First-principles data

r2SCAN predicts that chalcopyrite ZnSiP2 (I-42d) (-0.8% biaxial strain in the (110) plane) has a calculated band gap of 1.47 eV. Experiment gives unstrained ZnSiP2 (chalcopyrite, I-42d) a band gap of 2.07 eV (pseudodirect).
HSE06 predicts that Sr3Sb2P (#189) has a calculated band gap of 0.47 eV.
HSE06 gives Cu4AuSn (#5) a calculated band gap of 0.00 eV.
HSE06@PBE gives a 2D slab of SnO2 a calculated band gap of 4.34 eV.
PBEsol predicts that Mg3La3Pt2Pd (#189) ((0001)-plane biaxial strain: +0.5%) has a calculated band gap of 0.00 eV.
PBEsol+DMFT gives Ni3In (#194) (at 8 gigapascals) a calculated band gap of 0.00 eV. Experimentally, Ni3In (P63/mmc) at ambient pressure has a band gap of 0 eV (a metal, no gap).
PBEsol0 gives C6HF5O (#9) (uniaxial strain ∥ [100]: -3%, transverse dimensions constant) a calculated band gap of 4.97 eV.
PBEsol gives BaSr2Ti3O9 (#164) a calculated band gap of 1.80 eV.
r2SCAN predicts that BaGe3O4 (#190) (+2.4% (10-10) biaxial strain, out-of-plane dimension fixed) has a calculated band gap of 2.62 eV.
B3LYP gives FeSi-type CoSi ((110)-plane biaxial strain: -1.5%) a calculated band gap of 0.61 eV.
HSEsol predicts that Co2NiAl (#123) has a calculated band gap of 0.00 eV.
HSE06 predicts that ordered ZnS0.5Se0.5 (#8) has a calculated band gap of 2.63 eV.
TASK gives LaIrPdSb2 (P4/nmm) (on the lattice of LaCoPdSb2) a calculated band gap of 0.00 eV.
HSE06 gives Pt4S (#114) (at 10 gigapascals) a calculated band gap of 0.00 eV.
PBEsol gives RbPbP (#186) (at the lattice parameters of RbPbAs) a calculated band gap of 0.57 eV.
rev-vdW-DF2 gives Mo2VSe6 (C2/m) a calculated band gap of 0.00 eV.
HSE06 predicts that Nb4CrMoB4 (#83) has a calculated band gap of 0.00 eV.
WC gives ε-Cu3Sn (#59) (-1.2% uniaxial deformation along [010]) a calculated band gap of 0.00 eV. In experiments on unstrained Cu3Sn (phase not stated), the band gap is 0 eV (a metal, no gap).
HSE06@PBE gives KTaO3 (Fd-3m) a calculated band gap of 4.88 eV. Experiment gives it a band gap of 4.6 eV (powder).
LDA gives ordered InAs0.4Sb0.6 (#44) a calculated band gap of 0.00 eV. Experiment gives InAs0.4Sb0.6 (alloy, F-43m) an optical gap of 0.1 eV (298 K, approximate composition of gap minimum; may be raised by Moss-Burstein shift, optical absorption).
MS1 gives UFe2P2 (#129) (+1.5% (001) biaxial strain, out-of-plane dimension fixed) a calculated band gap of 0.00 eV.
MS2 gives a 2D slab of CdSnSeTe (-1% equibiaxial in-plane strain) (remark: doubtful: the gap is so narrow that the bands may be crossed or inverted) a calculated band gap of 0.13 eV.
rSCAN gives BaZrF6 (#225) ((110)-plane biaxial strain: -2.25%) a calculated band gap of 7.88 eV.
r2SCAN gives Rh2Sn3Pb (#42) a calculated band gap of 0.00 eV.
HSE06 gives CsNa2VO4 (I-42m) a calculated band gap of 5.26 eV.
PBEsol gives Al6AsP5 (#8) (-2% uniaxial deformation along [001]) a calculated band gap of 1.20 eV.
HSE06+D3 gives C6HF2N3O6 (C2) (at 1.5 GPa) a calculated band gap of 4.03 eV.
r2SCAN predicts that Ta3W6Mo2 (#12) has a calculated band gap of 0.00 eV.
PBEsol gives NiAg8 (#139) (shear strain of +2.25% between the [001] and [100] directions) a calculated band gap of 0.00 eV.
HSE06 gives ordered Mg0.25Hg0.75S (#160) ((11-20)-plane biaxial strain: +3%) a calculated band gap of 0.76 eV.
PBEsol+D3(BJ) gives C3H12GaN (#160) (at 8 gigapascals) a calculated band gap of 4.56 eV.
LDA gives Y2ZrIr3 (#123) ((001)-plane biaxial strain: +2%) a calculated band gap of 0.00 eV.